compound  symmetry  system  measured  functional  remark  result
(100)-oriented ZrFePdSi₂ surface  I4̄m2, #119  7.7 Å film  -  DFT (PBE)  doubtful  density of states within about 0.2 eV of the Fermi level 0.864 states/eV per atom
thorium oxysulfide (ThOS)  P4/nmm, #129  (100) face, 3.9 Å film  -  PET-MAD-S 1.6 (machine-learned potential)  -  surface energy 0.67 J/m²
anatase TiO2  I41/amd  (110) surface, 4.0 Å film  TiO2 (anatase, I41/amd): ionisation energy 7.3 eV (valence band maximum relative to vacuum)  DFT (PBE)  -  ionization energy 5.98 eV
ordered Sn₀.₅Si₀.₅O₂  Cmmm, #65  N-for-O substitution (4-fold site), 6.25% N  -  mBJ  -  net spin moment of the cell 1 μB; largest spin moment on one atom 0.660 μB
austenite (iron)  -  (001) face, 5.2 Å film  -  DFT (PBE)  not the ground state  density of states within about 0.2 eV of the Fermi level 0.951 states/eV per atom; spin polarisation near the Fermi level -40.81 %; largest spin moment on one atom 2.680 μB
silicon carbide (SiC)  I4̄m2, #119  Bi-for-Si substitution, under +0.5% of biaxial strain in the (001) plane, 1 in 16  -  r2SCAN+rVV10  doubtful: it includes the strain energy of another functional's geometry  substitution energy 6.21 eV
(100)-oriented rutile iridium oxide surface  -  4.5 Å film  -  DFT (PBE)  -  work function 5.95 eV
α-nickel(II) sulfide  -  -  volume 13.60 Å³/atom (diffraction)  PET-OMat-S (machine-learned potential)  -  volume 13.3 Å³ per atom
Hf₂RuNi  P4/mmm, #123  -  -  DFT (PBEsol)  -  bulk modulus 181 GPa
(010)-oriented ordered Hf₀.₂₅Zr₀.₇₅O₂ surface  Immm, #71  6.9 Å film  -  DFT (PBE)  -  surface energy 0.67 J/m²
lutetium nickel borocarbide (LuNi₂B₂C)  I4/mmm, #139  (100) face, 5.2 Å film  -  MACE-MPA-0 (machine-learned potential)  -  surface energy 2.08 J/m²
ordered Mg₀.₇₅Zn₀.₂₅Se  Pm3̄m, #221  -  -  DFT (PBEsol)  -  volume 19.8 Å³ per atom
CuAu-ordered In₀.₅Ga₀.₅Sb  -  -  -  DFT (PBEsol)  -  volume 31.6 Å³ per atom
MoRu4  P-6m2  Co substituting for Ru (site 3 of 5), 4.17% Co  -  DFT (PBEsol)  -  density of states within about 0.4 eV of the Fermi level 0.942 states/eV per atom
B2 potassium bromide  -  Te-for-Br substitution, 1 in 16  -  DFT-LDA  -  net spin moment of the cell 1 μB; largest spin moment on one atom 0.808 μB
roquesite (copper indium sulfide)  -  (110) face, 3.9 Å film  CuInS2 (I-42d): ionisation energy 5.05 eV  DFT (PBEsol)  -  ionization energy 5.42 eV